* Al2AsN (space group Cm, monoclinic), Sn substituting for Al (Sn_Al) (site 3 of 4), 1 of 16 replaced: r2SCAN meta-GGA lattice constant a 13.00 Å, lattice constant b 3.558 Å, lattice constant c 6.187 Å, mean distance from the doped site to its nearest neighbour 2.144 Å, change in volume per atom 2.281 %
* AuCuSn2 (space group P3m1), Ag substituting for Cu (site 3 of 3), 1 in 9: DFT (PBEsol) lattice constant a 4.239 Å, lattice constant c 15.88 Å, mean distance from the doped site to its 8 nearest neighbours 2.775 Å, change in volume per atom 1.220 %
* Al2AsBi (space group P3m1, trigonal): DFT (PBE) lattice constant a 4.281 Å, lattice constant c 7.073 Å
* 1T-platinum diselenide (space group P-3m1, trigonal), Cl substituting for Se (Cl_Se), -2% biaxial strain in the (0001) plane, 1/18 doping: PBE+D3(BJ) lattice constant a 3.696 Å, lattice constant c 5.006 Å, mean distance from the doped site to its 3 nearest neighbours 2.581 Å, change in volume per atom 0.687 %
* ruthenium (space group Fm-3m, cubic): DFT (PBEsol) lattice constant a 3.766 Å, density 12.56 g/cm³, mean distance to the nearest neighbour 2.663 Å, shortest distance between two atoms 2.663 Å [experimental value: Ru (hcp, P63/mmc): density 12.36 g/cm³ (293 K, X-ray diffraction)]
* GeSi2O6 (space group C2), Al substituting for Ge, 1 in 4: DFT (PBEsol) lattice constant a 8.770 Å, lattice constant b 4.944 Å, lattice constant c 5.520 Å, mean distance from the doped site to its 4 nearest neighbours 1.745 Å, change in volume per atom 1.625 %
* pyrite-type magnesium ditelluride, As substituting for Te (As_Te), 1 of 16 replaced: DFT (PBE) lattice constant a 7.069 Å, mean distance from the doped site to its 4 nearest neighbours 2.740 Å, change in volume per atom -1.522 %
* WMoS3Se (space group P3m1, trigonal), Bi substituting for S (Bi_S) (site 2 of 3), dopant: Bi, 8.33%: PBE+D3(BJ) lattice constant a 3.187 Å, lattice constant c 12.71 Å, mean distance from the doped site to its 3 nearest neighbours 2.854 Å, change in volume per atom 3.957 %
* In3Al3PAs5 (space group P3m1, trigonal), Fe substituting for Al (Fe_Al) (site 2 of 3), 1 of 9 replaced: DFT (PBE) lattice constant a 4.166 Å, lattice constant c 20.60 Å, mean distance from the doped site to its 4 nearest neighbours 2.455 Å, change in volume per atom -0.373 %
* MgCdSe2 (space group P63mc), Br substituting for Se (next to 1 Cd and 3 Mg), 25% Br: DFT (PBE) lattice constant a 4.495 Å, lattice constant c 14.48 Å, mean distance from the doped site to its 4 nearest neighbours 2.995 Å, change in volume per atom 11.75 %
* 15R-SiC (space group R3m), B substituting for C (site 2 of 5), 1 in 20: DFT (PBEsol) lattice constant a 3.086 Å, lattice constant c 38.06 Å, mean distance from the doped site to its 4 nearest neighbours 1.950 Å, change in volume per atom 1.091 %
* Cd4SSe3 (space group R3m, rhombohedral), Au substituting for Cd (Au_Cd) (site 3 of 4), dopant: Au, 25%: DFT (PBEsol) lattice constant a 4.206 Å, lattice constant c 41.39 Å, mean distance from the doped site to its 4 nearest neighbours 2.522 Å, change in volume per atom -3.373 %
* orthorhombic zinc silicon nitride (space group Pna21, orthorhombic): DFT (PBEsol) lattice constant a 5.240 Å, lattice constant b 6.241 Å, lattice constant c 5.029 Å, density 4.906 g/cm³, mean distance to the nearest neighbour 1.815 Å, shortest distance between two atoms 1.741 Å [experimental value: a = 5.246, b = 6.28, c = 5.022 Å (powder XRD, on the paper's own axes)]
* Ga5PAs4 (space group Cm, monoclinic), Se substituting for As (Se_As) (site 1 of 4), 1 of 20 replaced: r2SCAN meta-GGA lattice constant a 13.22 Å, lattice constant b 3.995 Å, lattice constant c 9.764 Å, mean distance from the doped site to its 4 nearest neighbours 2.558 Å, change in volume per atom 1.118 %
* iron monoaluminide, (110)-oriented film, ca. 8 Å thick: DFT (PBE) lattice constant a 2.882 Å, lattice constant b 4.076 Å, mean distance to the nearest neighbour 2.507 Å, height between the outermost atoms 6.557 Å
* α-tin monoxide (space group P4/nmm, tetragonal), Ga substituting for Sn (Ga_Sn), -0.75% biaxial strain in the (001) plane, 1/16 doping: PBE+D3(BJ) lattice constant a 3.808 Å, lattice constant c 4.719 Å, mean distance from the doped site to its 4 nearest neighbours 2.166 Å, change in volume per atom -1.265 %
* ZrHf3O8 (space group Cmmm, orthorhombic): DFT (PBE) lattice constant a 6.905 Å, lattice constant b 6.913 Å, lattice constant c 6.489 Å, density 8.091 g/cm³, mean distance to the nearest neighbour 2.106 Å, shortest distance between two atoms 2.104 Å
* Ta2Se5 (space group Pmmn, orthorhombic): PBE+D3(BJ) lattice constant a 4.720 Å, lattice constant b 15.27 Å, lattice constant c 6.051 Å, density 5.764 g/cm³, mean distance to the nearest neighbour 2.391 Å, mean spacing of the layers 6.051 Å
* germanium diselenide (space group Ibam, orthorhombic): PBE+D3(BJ) lattice constant a 6.058 Å, lattice constant b 9.089 Å, lattice constant c 6.138 Å, density 4.532 g/cm³, mean distance to the nearest neighbour 2.393 Å, mean distance from Ge to its 4 nearest neighbours 2.393 Å [experimental value: GeSe2 (orthorhombic): density 4.345 g/cm³]
* hafnium diselenide (space group P-3m1, trigonal), N substituting for Se (N_Se), -1.5% biaxial strain in the (0001) plane, 1/18 doping: PBE+D3(BJ) lattice constant a 3.660 Å, lattice constant c 6.103 Å, mean distance from the doped site to its 3 nearest neighbours 2.039 Å, change in volume per atom -0.183 %
* ZrTiGe2 (space group Amm2, orthorhombic): DFT (PBE) lattice constant a 7.553 Å, lattice constant b 3.861 Å, lattice constant c 4.890 Å, density 6.623 g/cm³, mean distance to the nearest neighbour 2.670 Å, shortest distance between two atoms 2.634 Å
* Si2CGe (space group P3m1, trigonal), B substituting for C (B_C) (site 2 of 2), dopant: B, 25%: r2SCAN meta-GGA lattice constant a 3.463 Å, lattice constant c 11.90 Å, mean distance from the doped site to its 4 nearest neighbours 2.048 Å, change in volume per atom 1.156 %
* rhodium ditelluride (space group C2/m, monoclinic): PBE+D3(BJ) lattice constant a 6.779 Å, lattice constant b 3.911 Å, lattice constant c 5.261 Å, density 8.525 g/cm³, mean distance to the nearest neighbour 2.646 Å, mean distance from Rh to its 6 nearest neighbours 2.646 Å [experimental value: RhTe2 (pyrite, Pa-3): density 8.89 g/cm³ (polycrystal, X-ray density from lattice parameter)]
* PbSi2C3 (space group Imm2, orthorhombic): DFT (PBE) lattice constant a 3.277 Å, lattice constant b 9.913 Å, lattice constant c 4.707 Å, density 6.502 g/cm³, mean distance to the nearest neighbour 1.950 Å, shortest distance between two atoms 1.883 Å
* SnGe (space group P3m1, trigonal), Bi substituting for Sn (Bi_Sn) (next to 4 Sn), 1 of 12 replaced: DFT (PBEsol) lattice constant a 4.340 Å, lattice constant c 10.72 Å, mean distance from the doped site to its 4 nearest neighbours 2.887 Å, change in volume per atom 1.543 %
* RbCu4S3 (space group P4/mmm, tetragonal): DFT (PBEsol) lattice constant a 3.847 Å, lattice constant c 9.362 Å [experimental value: a = 3.928, c = 9.43 Å (KCu4S3 type, single crystal, X-ray diffraction)]
* Sc4Al3N7 (space group Immm, orthorhombic): DFT (PBEsol) lattice constant a 3.022 Å, lattice constant b 4.367 Å, lattice constant c 21.23 Å
* Sn2SiGe3 (space group P3m1), Sb substituting for Sn (next to 4 Ge), 1 in 8: DFT (PBE) lattice constant a 4.260 Å, lattice constant c 10.49 Å, mean distance from the doped site to its 4 nearest neighbours 2.699 Å, change in volume per atom 1.035 %
* SnSi2Ge3 (space group P3m1), B substituting for Si (site 1 of 2), 12.5% B: DFT-LDA lattice constant a 3.944 Å, lattice constant c 9.839 Å, mean distance from the doped site to its 4 nearest neighbours 2.144 Å, change in volume per atom -3.830 %
* Mg4ZnO5 (space group C2/m): DFT (PBEsol) lattice constant a 9.900 Å, lattice constant b 2.989 Å, lattice constant c 7.312 Å
* B2 LaHg, Na substituting for La (Na_La), 1 of 16 replaced: DFT (PBE) lattice constant a 3.906 Å, mean distance from the doped site to its 8 nearest neighbours 3.384 Å, change in volume per atom -0.594 %
* Ge3Sn (space group P3m1, trigonal): DFT (PBEsol) lattice constant a 4.152 Å, lattice constant c 6.877 Å